DFT results

CuGa₂AsSe₂(010) surface (Cmc2₁), 6.8 Å thick; PBEsol+D3; theoretical direct band gap 1.023 eV
MgAl₂GeO₆(100) surface (C2/c), 7.9 Å thick; HSE06 hybrid DFT; theoretical direct band gap 4.896 eV
cadmium telluride (CdTe) (P4₂/mnm), (001) facet, 11.5 Å thick; DFT (PBEsol); theoretical direct band gap 1.339 eV [experiment: bulk CdTe (zinc blende, F-43m): band gap = 1.5 eV]
CdTiTeO₆(112̄0) surface (P312), 5.2 Å thick; r2SCAN meta-GGA; theoretical direct band gap 2.455 eV
12H-cadmium iodide (P3̄m1); rev-vdW-DF2; theoretical direct band gap 2.238 eV [experiment: CdI2 (P63mc): smallest direct gap = 3.8 eV (at an unstated temperature, by optical reflectivity, on a single crystal)]
Ag₂AuGaF₆ (C2/m); HISS; theoretical direct band gap 3.889 eV
BaYCuSe₃(010) surface (P2₁/m), 4.1 Å thick; HISS; theoretical direct band gap 3.257 eV
ordered AlP₀.₅As₀.₅(100) surface (Pca2₁), 6.8 Å thick; HSE06 hybrid DFT; theoretical direct band gap 2.730 eV
mercuric bromide (HgBr₂) (P3̄m1), two-dimensional crystal, 4 ML; DFT-LDA; theoretical direct band gap 1.592 eV [experiment: bulk HgBr2 (Cmc21): band gap = 3.3 eV]
InGa2BAs4 (Cm), (010) surface, 7.8 Å film; HSE06 hybrid DFT; theoretical direct band gap 1.723 eV
Cd₅HgTe₆(100) surface (C2), 20.7 Å thick; DFT (PBEsol); theoretical direct band gap 0.801 eV
ordered Cd₀.₅Hg₀.₅Te(001) surface (Pnma), 18.0 Å thick; DFT (PBEsol); theoretical direct band gap 0.793 eV